Q: What does DFT-r2SCAN give for HgGa4As4Se (space group R3m, #160)?
A: The volume is 23.9 Å³/atom.

Task: estimate the r2SCAN+rVV10 result for SnHPO3 (space group Cc).
Answer: volume 14.0 Å³/atom
Experiment gives it a volume of 14.62 Å³/atom (295 K, diffraction).

Task: estimate the r2SCAN+rVV10 result for Pr2C2I (space group C2/c).
Answer: volume 23.1 Å³/atom

Q: What does DFT-r2SCAN give for TiRuGe (space group Ima2, #46)?
A: The volume is 14.8 Å³/atom.

Task: estimate the DFT-r2SCAN result for Sr2Fe2OSe2F2 (space group I4/mmm, #139).
Answer: volume 17.2 Å³/atom

Task: estimate the DFT-r2SCAN result for fcc lanthanum (space group Fm-3m, #225).
Answer: volume 37.0 Å³/atom
As measured, it has a volume of 37.03 Å³/atom (diffraction).

Task: estimate the DFT-r2SCAN result for BaRh3Pb2 (space group P6/mmm, #191).
Answer: volume 22.2 Å³/atom

Task: estimate the DFT-r2SCAN result for LiNdSn2O6 (space group Pmc21, #26).
Answer: volume 12.3 Å³/atom

Task: estimate the DFT-r2SCAN result for Ce2Mn3Cu9P7 (space group P-6, #174).
Answer: volume 14.6 Å³/atom
In experiments on Ce2Mn3Cu9P7 (P-6), the volume is 14.88 Å³/atom (173 K, diffraction).

Task: estimate the DFT-r2SCAN result for SrRh6Ge4 (space group P-6m2, #187).
Answer: volume 15.7 Å³/atom

Q: What does DFT-HSE06 give for CsGaO2 (space group Fd-3m)?
A: The volume is 18.7 Å³/atom.

Task: estimate the DFT-r2SCAN result for MgTa2O4 (space group Pnnm, #58).
Answer: volume 11.1 Å³/atom

Task: estimate the DFT-r2SCAN result for chalcopyrite-type NaPN2.
Answer: volume 10.7 Å³/atom
In the lab, it shows a volume of 10.78 Å³/atom (diffraction).

Q: What does r2SCAN+rVV10 give for Li3Ba2MgSb4 (space group P-4m2, #115)?
A: The volume is 26.7 Å³/atom.

Task: estimate the DFT-r2SCAN result for Ba2Rh2Pb (space group C2/c, #15).
Answer: volume 27.5 Å³/atom

Task: estimate the DFT-r2SCAN result for D019 Mn3Ga (space group P63/mmc, #194).
Answer: volume 14.5 Å³/atom

Q: What does DFT-r2SCAN give for HgGa4As4S (space group R3m, #160)?
A: The volume is 23.3 Å³/atom.

Task: estimate the HSE06+D3 result for AgCdAlTe3 (space group Cm, #8).
Answer: volume 30.6 Å³/atom

Q: What does HSEsol give for diamond-cubic germanium (space group Fd-3m, #227)?
A: The volume is 22.3 Å³/atom.
Experiment gives Ge (Fd-3m) a volume of 22.63 Å³/atom (298 K, diffraction).

Q: What does DFT-PBEsol give for Ta8W (space group I4/mmm, #139)?
A: The volume is 17.4 Å³/atom.

Q: What does DFT-r2SCAN give for Nd3Ni4Si4 (space group Immm, #71)?
A: The volume is 17.2 Å³/atom.

Q: What does DFT-r2SCAN give for Be31NiO32 (space group Fmm2, #42)?
A: The volume is 7.2 Å³/atom.

Task: estimate the DFT-r2SCAN result for HZO (HfZrO4) (space group P-1, #2).
Answer: volume 11.6 Å³/atom

Task: estimate the B3LYP result for LiCu7Zn16Al8S32 (space group I-42m, #121).
Answer: volume 20.1 Å³/atom

Task: estimate the DFT-HSE06 result for ZrSnO4 (space group Cmmm, #65).
Answer: volume 12.4 Å³/atom

Q: What does r2SCAN+D4 give for BiSb2Te4 (space group R-3m, #166)?
A: The volume is 33.0 Å³/atom.

Q: What does r2SCAN+U give for Li3CoMn2O6 (space group C2, #5)?
A: The volume is 8.9 Å³/atom.

Task: estimate the DFT-r2SCAN result for Y2SiTe (space group I41/amd, #141).
Answer: volume 27.5 Å³/atom

Task: estimate the r2SCAN+rVV10 result for LiSi2N3 (space group Cmc21, #36).
Answer: volume 9.6 Å³/atom

Task: estimate the DFT-r2SCAN result for TiTa2B2 (space group P4/mbm, #127).
Answer: volume 12.2 Å³/atom

Q: What does r2SCAN+rVV10 give for Cd2Sn2SbAs3 (space group C2, #5)?
A: The volume is 29.5 Å³/atom.

Task: estimate the r2SCANh result for BaMg8Cd3S12 (space group P1, #1).
Answer: volume 24.3 Å³/atom